First-principles data

compound, symmetry, measured, theory, atomic volume [A^3/atom]
Mn3CoSi4, R3, -, PBEsol, 11.0
Ba2Ir3O8, C2/m, -, r2SCAN, 15.1
Mg2O7V2, C2/c, Mg2O7V2 (P-1): volume = 12.13 Å³/atom (diffraction), r2SCAN+rVV10, 13.0
GaPSc2, Cmcm, -, r2SCAN, 19.5